Calculations on trigonal Hg8S7Se [P3m1] with PET-OMat-S (machine-learned potential) yield a G_VRH of 16.51 GPa, a VRH-averaged elastic modulus E of 44.34 GPa, an elastic modulus C11 of 70.08 GPa, an elastic modulus C12 of 39.32 GPa, an elastic modulus C13 of 30.73 GPa and an elastic modulus C33 of 81.09 GPa. With DFT-LDA, we obtain for tetragonal Ga2O2Se [I4/mmm] a D_calc of 6.454 g/cm3, an average nearest-neighbour interatomic distance of 2.182 Å, an a-axis length of 3.498 Å, a c of 10.53 Å and a mean bond length between the Ga site and its 4 nearest neighbours of 1.975 Å. With GGA-PBEsol, we obtain for brookite titanium(IV) oxide [Pbca] (ε_biax = -1.6% in the (010) plane) an a-axis length of 5.044 Å, a cell parameter along the b axis of 9.340 Å, a c of 5.356 Å, a D_calc of 4.205 g/cm3, an average nearest-neighbour interatomic distance of 1.873 Å and a shortest O nearest-neighbour distance of 1.855 Å. In the lab, TiO2 (Pbca) shows a = 5.138 Å (single crystal, 298 K, single-crystal X-ray diffraction, on the paper's own axes). In the lab, unstrained TiO2 (brookite, Pbca) shows a density of 4.12 g/cm³ (X-ray). With DFT-LDA, we obtain for hexagonal hafnium(III) nitride (HfN) [P6_3/mmc] a N(E) within ~0.2 eV of EF of 0.255 states/eV per atom, a G_VRH of 179.5 GPa, a VRH-averaged elastic modulus E of 448.5 GPa, an elastic modulus C11 of 574.7 GPa, an elastic modulus C12 of 161.7 GPa and an elastic modulus C13 of 151.3 GPa. Experimentally, HfN (Fm-3m) has a shear modulus of 141 GPa (isotropic average). Experimentally, HfN (rock salt, Fm-3m) has a Young's modulus of 498 GPa (orientation average from single-crystal elastic constants).